r2SCAN+rVV10 run on CrRu3(10-10) surface [P63/mmc], t_film = 11.5 Å finished: theoretical E_g = 0.00 eV
HSE12 run on Sb2Se3 [C2/m] finished: theoretical E_g = 0.58 eV; vs measured: Sb2Se3 (orthorhombic, Pnma): band gap = 1.2 eV
HSE06 run on Ag2InSn3Zr2 [Fmmm] finished: theoretical E_g = 0.00 eV
r2SCAN run on HfO6ScTa [P42nm] finished: theoretical E_g = 3.98 eV
PBEsol run on AlH6Pr(11-20) surface [R-3m], t_film = 12.6 Å finished: theoretical E_g = 0.00 eV
HISS+SOC run on PdPtSTe3 [P3m1], two-dimensional (2D) nanosheet, 1 monolayer finished: theoretical E_g = 0.00 eV
HSE06 run on ZrAuGa, (11-20) film, about 9 Å thick finished: theoretical E_g = 0.00 eV
HSE12s run on Cl3FK2V(010) surface [Immm], t_film = 9.8 Å (remark: not the ground state) finished: theoretical E_g = 3.72 eV
HSE06 run on Cd5SeTe4 [Imm2] finished: theoretical E_g = 1.36 eV; vs measured: Cd5SeTe4 (alloy, F-43m): band gap = 1.43 eV (photoluminescence)
HSEsol run on N2TiW [P3m1] finished: theoretical E_g = 0.00 eV
PBEsol run on Ni6BSn2 [Fm-3m], (111) surface, 4.3 Å film finished: theoretical E_g = 0.00 eV
HSE06 run on Bi3GaO6 [P21/c] finished: theoretical E_g = 3.09 eV